Formula	System	measured	Functional	Average volume per atom [Å³ per atom]
2H-SiC	-0.5% biaxial strain in the (0001) plane	unstrained SiC (P63mc): volume = 10.34 Å³/atom (diffraction)	PET-OMat-S+D3(BJ) (machine-learned potential)	10.2